Computed values

With DFT (LDA), we obtain for a 2D sheet of SbScSeTe₂ (remark: doubtful) an EA of 3.64 eV.

Calculations on BaCaF4 (P4/mmm) (+2% biaxial strain in the (001) plane) with DFT-PBE yield a calculated band gap Eg of 6.14 eV.

Calculations on yttrium indium nitride (YIn₂N₃) (C2/c, monoclinic) (-4.5% biaxial strain in the (001) plane) with DFT-r2SCAN yield a V/N of 12.5 Å3/atom.

Calculations on zinc indium sulfide (Zn₃In₂S₆) (P3m1, trigonal) (+2.4% biaxial strain in the (0001) plane) with r2SCAN+D4 yield a calculated band gap Eg of 0.56 eV. When Zn3In2S6 (P3m1) is measured, the optical gap is 2.74 eV (extrapolated as for an indirect gap, at room temperature, by diffuse reflectance, on a powder).

With DFT-PBEsol, we obtain for Sr2SnTiO6 (P4/mmm) a calculated band gap Eg of 1.93 eV.

Calculations on Pd₆AlBi intermetallic (P4/mmm, tetragonal) (-1.5% uniaxial strain along [001]) with PET-MAD-S 1.6 (machine-learned potential) yield a V/N of 15.9 Å3/atom.

With SCAN, we obtain for In₄SiO₈ (C2/m, monoclinic) (at 3 GPa) a calculated lowest direct band-gap energy E_dir of 2.015 eV.

Calculations on PtFe intermetallic (Pm3̄m, cubic) with DFT-PBEsol (remark: not the ground state) yield a density of electronic states g(E) within roughly 0.2 eV on either side of the Fermi level of 1.362 states/eV per atom, a Fermi velocity averaged over the Fermi surface of 3.243 10⁵ m/s, a spin polarisation of the electronic states near the Fermi level of -80.92 % and a largest local magnetic moment (spin contribution) of 2.898 Bohr magnetons. Measurements on PtFe (CuAuI type, P4/mmm) find an ordered moment of 2.8 μB (for Fe, 300 K, ordered, moment parallel to c, neutron diffraction).